Computed values

## calcite-type InBO3 (R-3c, #167)
DFT-LDA results
cell volume per atom: 10.3 Å³/atom
lab value: volume = 10.36 Å³/atom (296 K, diffraction)

## tetragonal PbSn2Cd2Te5 (I4mm, #107)
DFT (PBEsol) results
cell volume per atom: 29.9 Å³/atom

## Sr8AuN4 (R-3m)
DFT (PBEsol) results
cell volume per atom: 27.7 Å³/atom

## Lu6TaO12 (R-3)
MACE-MPA-0 (machine-learned potential) results
cell volume per atom: 12.9 Å³/atom